Crystal & Symmetry & System & Method & Remark & Result & experimental value \\
\hline
HfCaNa$_2$Te$_4$ & #10 & at 4 GPa & HSE06 & - & calculated E$_g$^dir 0.656 eV & - \\
WZrGeSi$_3$ & #99 & - & HSE06 & - & formation energy from the elements -0.28 eV/atom & - \\
PtScMg & #63 & -1.5% biaxial strain in the (001) plane & LDA & - & density of states within about 0.2 eV of the Fermi energy 0.634 states/eV per atom & - \\
InAl3N3As & R3m & - & HSE06 & - & density of states within about 0.2 eV of the Fermi energy 0.080 states/eV per atom & - \\
Hg$_2$CdMgSe$_4$ & #6 & - & LDA & - & volume 27.1 Å³/atom & - \\
hexagonal lithium iodate & - & at 5 GPa & LDA & - & volume 11.2 Å³/atom & LiIO3 (P63) at ambient pressure: volume 13.44 Å³/atom (diffraction) \\
wurtzite carborundum & - & - & r2SCAN & - & frequency of the lowest Γ-point optical mode (negative values denote imaginary frequencies) 271.4 cm^-1; average κ$_L$ at 300 K 470.9 W/m·K; phonon thermal conductivity κ$_{ph}$ in the plane normal to c at 300 K 492.6 W/m·K; c-axis phonon thermal conductivity κ$_{ph}$ at T = 300 K 427.4 W/m·K; Tr(κ$_L$)/3 at 300 K with zero isotopic mass variance 531.9 W/m·K & SiC (4H, P63mc): thermal conductivity 345 W/(m K) (single crystal, along c, 300 K, semi-insulating); SiC (6H, P63mc): thermal conductivity 4.9 W/(cm K) (single crystal, in the basal plane, 300 K, n-type, N impurity 1e17 per cm3, longitudinal heat flow); SiC (α, P63mc): thermal conductivity 500 W/(m K) (298 K) \\
BiCaBS$_4$ & #12 & - & r2SCAN & - & average electron effective mass 0.46 m_e & - \\
Li$_2$GeSiS$_4$ & #42 & - & r2SCAN & - & calculated density 2.490 g/cm3; average nearest-neighbour interatomic distance 2.238 angstrom; lattice constant a 7.059 angstrom; b-axis lattice constant 8.754 angstrom; unit cell dimension c 10.48 angstrom; mean distance between the lithium site and the 4 closest atoms 2.456 angstrom & - \\
Ga$_2$PdV & #123 & - & r2SCAN-L & - & density of states within about 0.2 eV of the Fermi energy 0.576 states/eV per atom; mean Fermi velocity ⟨v$_F$⟩ 3.642 10⁵ m/s & - \\
elemental silicon-III & - & at 3 GPa & WC & - & volume 17.8 Å³/atom & Si (Ia-3) at ambient pressure: volume 18.26 Å³/atom (diffraction) \\
K$_2$TeSOF$_4$ & #8 & - & r2SCAN+D4 & - & average electron effective mass 1.02 m_e & - \\
Fr2NbSeCl5 & I4mm & +3% uniaxial strain along [001] & r2SCAN+SOC & - & volume 33.9 Å³/atom & - \\
YRu2SiP & I4mm & on the lattice of YFe2SiP & r2SCAN & - & density of states within about 0.2 eV of the Fermi energy 0.367 states/eV per atom & - \\
Sn$_2$Si$_8$GeC & #8 & - & r2SCAN & - & formation energy from the elements 0.18 eV/atom & - \\
WHfS$_2$Se$_2$ & #12 & on the lattice of HfTiS2Se2 & rVV10 & - & density of states within about 0.2 eV of the Fermi energy 0.688 states/eV per atom & - \\
BaPbSn2F8 & Imm2 & - & r2SCAN & - & ε$_∞$ (isotropic average) 2.915; n$_∞$ (orientational average) 1.707 & - \\
Sc4ZrRh & P4/mmm & - & r2SCAN+SOC & - & volume 22.1 Å³/atom & - \\
PdRaBr$_6$ & #166 & - & PBEsol & - & volume 29.8 Å³/atom & - \\
HfSn3O8 & P-4m2 & - & r2SCAN & - & volume 13.7 Å³/atom & - \\
PtVHfS$_6$ & #156 & - & rVV10 & - & magnetization M 0.12 μ_B/atom & - \\
orthorhombic caesium lead bromide & - & -1.2% uniaxial strain along [100] & r2SCAN & without LO-TO splitting & top zone-centre optical mode 148 cm^-1 & - \\
RbCu3S2 & C2/m & - & LDA & - & calculated energy band gap 0.56 eV & - \\
CaInLaGa & F-43m & - & HSE06 & doubtful: it includes the strain energy of another functional's geometry & formation energy from the elements -0.53 eV/atom & - \\
beta-gallium mononitride & - & +1% biaxial strain in the (110) plane & GFN1-xTB (tight binding) & - & total energy per atom referenced to zero strain 1.604 meV per atom; mean in-plane stress σ$_∥$ (positive = tensile) 1.946 GPa & - \\
W$_3$Mo$_2$Ta & #123 & - & HSE06 & - & frequency of the lowest Γ-point optical mode (negative values denote imaginary frequencies) 94.71 cm^-1 & - \\
A15 V$_3$Ge & #223 & -2.4% uniaxial strain along [110] & PBEsol & - & density of states within about 0.2 eV of the Fermi energy 1.421 states/eV per atom; total energy per atom referenced to zero strain 1.644 meV per atom; uniaxial stress (tension positive) -3.145 GPa & - \\
SiAsN & #198 & - & PET-OMAD-S (machine-learned potential) & - & formation energy from the elements 0.05 eV/atom & - \\
GaBr & C2/m & on the lattice of GaCl & rVV10 & - & average nearest-neighbour interatomic distance 2.526 angstrom; mean distance between the bromine site and the 2 closest atoms 2.573 angstrom & - \\
RbCs$_3$As$_4$H$_4$ & #1 & - & r2SCAN & - & calculated energy band gap 0.81 eV & - \\
ZnMg$_5$O$_6$ & #155 & +1% biaxial strain in the (0001) plane & PBEsol & - & volume 11.2 Å³/atom & - \\
Zr$_4$CN & #65 & -1% biaxial strain in the (010) plane & r2SCAN & - & volume 16.4 Å³/atom & - \\